First-principles data

## gas-phase dissociation LaH(iPr)2⁻ (rearranged) → LaH(iPr) + iPr⁻
ωB97M-V//ωB97X-D3(BJ) results
remark: not checked against measurements
dissociation energy at 0 K: 3.14 eV

## gas-phase dissociation Pt(C2Me2)(CO)2 → Pt(CO)2 + MeC≡CMe, C2Me2: 2-butyne
r2SCAN-D4//ωB97X-D3(BJ) results
remark: not checked against measurements
bond dissociation energy at 0 K: 1.46 eV

## gaseous AlMe(iPr), name: isopropyl(methyl)aluminium
binary-encounter-Bethe (BEB) theory on G0W0 levels//ωB97X-D3(BJ) results
remark: this method missed its lab check
peak total electron-impact ionization cross section: 16.3 Å²

## gaseous AsH2(iPr), name: isopropylarsine
G0W0@ωB97X-D3(BJ)//ωB97X-D3(BJ) results
remark: not checked against measurements
binding energy of occupied level 11 (counted from the highest, with levels of like energy grouped): 20.5 eV
binding energy of occupied level 12 (counted from the highest, with levels of like energy grouped): 22.5 eV
binding energy of occupied level 13 (counted from the highest, with levels of like energy grouped): 25.1 eV

## Sb-site-doped AlSb (F-43m) with 2.7×10²⁰ Ge atoms per cm³ (1.56% of that sublattice), periodic array of neutral dopants, at the undoped r2SCAN+rVV10 lattice, no spin-orbit coupling
LAK on r2SCAN geometries results
remark: not checked against measurements
shift of the valence band edge on doping (aligned at the host's cores): 0.047 eV
spectral weight kept by the valence band edge: 98 %
share of the valence band edge on Ge: 2.3 %
shift of the conduction band edge on doping (aligned at the host's cores): 0.024 eV
spectral weight kept by the conduction band edge: 100 %
share of the conduction band edge on Ge: 0.3 %

## MFM capacitor at 0 V (ferroelectric: Pca21 HfO2 (111), both electrodes: Au (111)), 6 cation planes thick, fcc Au strained to fit the film, abrupt single-domain model, polarization counted from cubic fluorite
RPBE on r2SCAN+rVV10 geometries results
remark: the same calculation in HSE06 missed its lab check; the electrode is strained by up to 7.7%; an electrode reconstructed
electron barrier (interface that the polarization points away from): 2.41 eV
electron barrier (interface that the polarization points toward): 1.89 eV
hole barrier (interface that the polarization points away from): 2.13 eV
hole barrier (interface that the polarization points toward): 2.65 eV

## amorphous Ga-Zn oxide (Ga:Zn = 1:1), H atom (neighbours Zn at 1.69 Å (which has 4 O), Zn at 1.71 Å (3 O); nearest O at 2.50 and 2.57 Å) at interstitial H (charge -1; as H on metal; nearest metals Zn at 1.7 Å, Zn at 1.7 Å, Zn at 2.8 Å, Zn at 3.1 Å and Ga at 3.2 Å)
HSE06 on r2SCAN geometries results
remark: such values missed their lab check, which had only other elements; a learned potential made the glass; usually not the lowest form at this charge
quadrupole coupling C_Q of ²H: 0.044 MHz
field-gradient asymmetry η: 0.83

## hydroxyl-terminated α-Al2O3(0001) at a bridging OH coverage of 15.3 nm⁻², Hf atom (in a molecule with no bond to the surface; bonded to 4 O) of intact adsorbed Hf(OtBu)4, coverage 0.73 per nm²
r2SCAN ΔSCF on r2SCAN+rVV10 geometries results
remark: its lab check passed, but had no case like this; its calibration, in a metal, may not carry over; less sure for a transition metal in a compound
core-level Hf 4f7/2 binding energy (from the vacuum level of the adsorbate-free surface, calibrated to one measured line): 20.57 eV

## cubic diamond (C), substitutional Bi impurity (Bi_C), neutral, 1 unpaired electron
DFT-r2SCAN results
on-site force constant of Bi (softest direction): 52.4 eV/Å²
on-site force constant of Bi (intermediate direction): 54.6 eV/Å²
on-site force constant of Bi (stiffest direction): 54.6 eV/Å²

## amorphous oxide with a metal composition of In:Ga:Zn = 1:1:2, O atom (neighbours Zn at 1.91 Å (which has 4 O), Zn at 1.96 Å (5 O), Zn at 2.03 Å (4 O), Zn at 2.05 Å (4 O); 2.58 Å from the defect) at interstitial H (charge -1; as H on metal; nearest metals Zn at 1.8 Å, Zn at 1.8 Å, Zn at 2.5 Å, Zn at 2.7 Å and In at 3.0 Å)
DFT-r2SCAN results
remark: not checked against measurements; a learned potential made the glass; usually not the lowest form at this charge; without the cell's charged background, about 0.2 eV higher per unit of positive charge; with the core hole its sign may differ
initial-state O 1s binding-energy shift (relative to its element's mean in the defect-free film): -0.28 eV
initial-state O 1s binding-energy shift (relative to the same atom without the defect): -0.55 eV

## ordered Mg0.5Zn0.5O in Pmc21, orthorhombic, Pd on the Mg site (Pd_Mg), an ordered alloy
DFT-r2SCAN results
remark: the spin is unsure
local moment on the Pd atom (charge 0, in its PAW sphere): 1.28 μB
local moment on the Pd atom (charge -1, in its PAW sphere): 0.67 μB

## (Zn, Ge)-codoped w-GaN with Zn on 12.5% and Ge on 12.5% of cation sites, stress-free, one quasi-random Ga36Zn6Ge6N48 cell
r2SCAN+rVV10 results
effective coordination number of Ga: 3.9
mean bond length of Ga: 1.940 Å
effective coordination number of Ge: 3.9
mean bond length of Ge: 1.878 Å
effective coordination number of Zn: 4.0
mean bond length of Zn: 2.011 Å

## NaCl in Fm-3m, cubic
DFT-PBEsol results
lattice constant a: 5.610 Å
experiment: a = 5.64 Å (298 K)

## wurtzite GaN in P63mc, Mn on Ga's site next to Sn on Ga's site, charge +1, spin 2, about C1 symmetry, nucleus: Ga with 4 N at 1.92 to 1.96 Å, 3.26 Å from the atom with the most spin
DFT-HSE06 results
remark: the isotropic part lacks core polarization
principal ⁶⁹Ga hyperfine value (smallest in size): 15.9 MHz
principal ⁶⁹Ga hyperfine value (middle in size): 16.6 MHz
principal ⁶⁹Ga hyperfine value (largest in size): 19.6 MHz

## indium zinc oxide (amorphous, 5 In per 1 Zn), O atom (bonded to 4 In; 3.36 Å from the defect) at interstitial H (charge -1; as a hydroxyl; nearest metals In at 2.5 Å, In at 2.5 Å, In at 2.6 Å, In at 2.9 Å and In at 2.9 Å)
LAK on r2SCAN geometries results
remark: such values missed their lab check; a learned potential made the glass; the structure isn't a minimum in HSE06; it may ionize in a larger cell; metals trap two of the electrons, and in HSE06 such forms are almost never as stable as charge +1; includes a lasting rearrangement of the glass
quadrupole coupling C_Q of ¹⁷O: 2.50 MHz

## gaseous ZnEtF, name: ethylfluorozinc
G0W0@ωB97X-D3(BJ)//ωB97X-D3(BJ) results
remark: not checked against measurements
binding energy of occupied level 8 (counted from the highest, with levels of like energy grouped): 15.5 eV
binding energy of occupied level 9 (counted from the highest, with levels of like energy grouped): 17.7 eV
binding energy of occupied level 10 (counted from the highest, with levels of like energy grouped): 17.7 eV
binding energy of occupied level 11 (counted from the highest, with levels of like energy grouped): 20.6 eV
binding energy of occupied level 12 (counted from the highest, with levels of like energy grouped): 24.3 eV
binding energy of occupied level 13 (counted from the highest, with levels of like energy grouped): 34.3 eV

## cubic Y2O3 in Ia-3, cubic, interstitial Si (Si_i) diffusion, path: the lowest for long-range travel, charge 0
DFT-HSE06 results
remark: a rival form or path lies close; not checked against measurements
lowest principal value of the saddle's elastic dipole less the ground state's orientation average (positive if it expands the crystal): -4.5 eV
middle principal value of the saddle's elastic dipole less the ground state's orientation average (positive if it expands the crystal): 2.4 eV
highest principal value of the saddle's elastic dipole less the ground state's orientation average (positive if it expands the crystal): 5.9 eV

## bare Pt(111), O atom (in CO; bonded to C) of the adsorbed product of the step CCTBA → CO* + C11H10Co2O5* (CCTBA dissociates at its Co-C bond), coverage 0.94 per nm²
RPBE ΔSCF on r2SCAN+rVV10 geometries results
remark: not checked against measurements; the program warned about the relaxation's electronic state; the product may have lower forms
core-level O 1s binding-energy shift (relative to O bonded to C in gaseous CCTBA, after adding the adsorbate-free surface's work function): -3.40 eV

## gaseous HfH3Cl, name: chlorotrihydridohafnium
binary-encounter-Bethe (BEB) theory on G0W0 levels//ωB97X-D3(BJ) results
remark: not checked against measurements
total electron-impact ionization cross section at 12 eV: 0.188 Å²
total electron-impact ionization cross section at 15 eV: 1.75 Å²
total electron-impact ionization cross section at 20 eV: 4.33 Å²
total electron-impact ionization cross section at 30 eV: 7.28 Å²
total electron-impact ionization cross section at 50 eV: 9.16 Å²
total electron-impact ionization cross section at 70 eV: 9.36 Å²

## silyl-transfer reaction WBr5 + SiHCl3 → W(SiCl3)Br4 + HBr in the gas phase
ωB97X-D3(BJ) results
W-Br distance (reacting bond in the first reactant): 2.39 Å
W-Br Mayer bond order (reacting bond in the first reactant): 1.20
Hirshfeld charge on the W in the first reactant: 0.39 e
H-Si distance (reacting bond in the second reactant): 1.47 Å
H-Si Mayer bond order (reacting bond in the second reactant): 0.94

## product complex of the gas-phase protolysis MnCp2 + HBr → MnCpBr + CpH, sextet
ωB97X-D3(BJ) results
total Hirshfeld charge on the first reactant's atoms: 0.26 e
net spin population on the first reactant's atoms: 4.88

## ZnSe, Se self-interstitial (Se_i), charge 0, atom: Se with 1 Se at 2.33 Å and 2 Zn at 2.37 to 2.47 Å, part of the defect
DFT-r2SCAN results
Bader charge of Se (ground state): -0.47 e
change in the Bader charge of Se (from the perfect crystal): 0.33 e

## the gas-phase protolysis SiH3N(CH3)2 + H2O2 → SiH2(N(CH3)2)(OOH) + H2
PBE0-D3(BJ)//ωB97X-D3(BJ) results
reaction enthalpy at 298 K: -89.2 kJ/mol

## indium zinc oxide (amorphous, 1 In per 1 Zn), O atom (neighbours Zn at 1.90 Å (which has 4 O), Zn at 1.91 Å (4 O), Zn at 1.94 Å (4 O), Zn at 2.36 Å (5 O)), defect-free, quenched sample 5, 1 eV broadening, energy scale calibrated to ZnO's measured peak
r2SCAN with half a core hole results
remark: such values missed their lab check; a learned potential made the glass
onset of the O K-edge absorption (where the cross-section reaches 0.25 Mb): 531.96 eV
centroid of the O K-edge absorption (over 528 to 548 eV): 538.98 eV
peak energy of the O K-edge absorption (1st of 4 peaks): 534.8 eV
peak energy of the O K-edge absorption (2nd of 4 peaks): 538.3 eV
peak energy of the O K-edge absorption (3rd of 4 peaks): 540.9 eV
peak energy of the O K-edge absorption (4th of 4 peaks): 544.5 eV